Simulation summary

MoCr4Ti2Ta [Pmmm]
functional: PBEsol
elastic Debye temperature: 344.8 K

C18H10Cl2O2S2 [P-1]
functional: r2SCAN+rVV10
calculated smallest direct gap: 1.420 eV
lab value: optical gap = 2.08 eV (295 K, optical spectroscopy)

TiNb11 [Cmmm], -1% uniaxial strain along [100]
functional: PBEsol
volume: 17.4 Å³ per atom

SiBi4Se7 [P-3m1]
functional: LDA
remark: doubtful: it includes the strain energy of another functional's geometry
formation energy: -0.28 eV per atom

Zr3As4 [I-43d]
functional: PET-OMat-S (machine-learned potential)
bulk modulus: 111 GPa

CoRhCaP2 [I-4m2], pressure: 16 GPa
functional: r2SCAN
net magnetic moment: 0.17 μB per atom

AlKSeS [C2]
functional: PBE0
calculated band gap: 4.72 eV

hcp Al [P63/mmc], +0.8% uniaxial strain along [0001]
functional: EAM (force field)
volume: 17.1 Å³ per atom
lab value: unstrained Al (Fm-3m): volume = 16.60 Å³/atom (diffraction)